Simulation summary

* ordered Sr₀.₅Ca₀.₅Hf₀.₅Ti₀.₅O₃ (F4̄3m): revTPSS m_e* 0.60 m₀
* strontium zirconium niobium oxide (Sr₂ZrNbO₆) (P4/mmm): LDA near-Fermi-level density of states (DOS, window half-width ≈ 0.2 eV) 0.192 states/eV per atom
* zirconium tantalum molybdenum selenide (ZrTaMo₂Se₈), free-standing 2D crystal: PBE near-Fermi-level density of states (DOS, window half-width ≈ 0.2 eV) 0.654 states/eV per atom
* Rb2CuBiCl6 (P4/mmm): PET-MAD-S 1.6 (machine-learned potential) (remark: without LO-TO splitting) ω_max(Γ) 237 cm-1
* aluminum nitride (AlN): B3LYP calculated VBM–CBM gap 6.24 eV; vs experiment: band gap 6.1 eV (wurtzite, 0 K)
* HfGeSi₂O₈ (I4̄m2): HSE06@PBE calculated VBM–CBM gap 2.86 eV
* K₃B₂Nb₃O₁₂ (P31m), +2.4% isotropic strain within the (0001) plane: PBE0@PBE calculated VBM–CBM gap 4.64 eV
* Pd, at 5 GPa: GFN1-xTB (tight binding) cell volume per atom 15.3 Å³ per atom; vs experiment: Pd (Fm-3m) at ambient pressure: volume 14.71 Å³/atom (diffraction)
* cadmium zinc telluride (Cd₅ZnTe₆) (C2/m): mBJ (remark: doubtful: the gap is so narrow that the bands may be crossed or inverted) calculated VBM–CBM gap 0.12 eV
* calcite-type ZnCO₃: PBE m_e* 0.66 m₀
* CoAgCu₂ intermetallic (Pmm2): r²SCAN+rVV10 near-Fermi-level density of states (DOS, window half-width ≈ 0.2 eV) 0.864 states/eV per atom, ⟨v_F⟩ 2.937 10⁵ m/s, spin polarisation of the electronic states near the Fermi level -65.38 %, largest on-site spin moment 1.809 μ_B
* Li5NCl2 (R-3m), +0.75% uniaxial strain along [1-100]: r2SCAN unit-cell edge length a 3.641 Å, cell parameter along the c axis 28.53 Å, volumetric mass density 1.827 g/cc, mean nearest-neighbor separation 2.186 Å, minimum first-shell distance around Cl 2.507 Å, distance from chlorine to the furthest atom in its first coordination sphere 2.575 Å
* TaNbP2 (Imm2), +1.2% biaxial strain in the (010) plane: PBE strain energy per atom 4.251 meV per atom, average in-plane stress (σ_xx + σ_yy)/2 (tensile > 0) 3.680 GPa
* Mg₇V intermetallic (I4/mmm), -2.4% isotropic strain within the (110) plane: LDA near-Fermi-level density of states (DOS, window half-width ≈ 0.4 eV) 0.494 states/eV per atom, largest on-site spin moment 3.291 μ_B
* GaB₅N₅P (P3m1): optB88-vdW near-Fermi-level density of states (DOS, window half-width ≈ 0.4 eV) 0.211 states/eV per atom
* GaAl₂P₂As (P3m1): MS2 cell volume per atom 21.3 Å³ per atom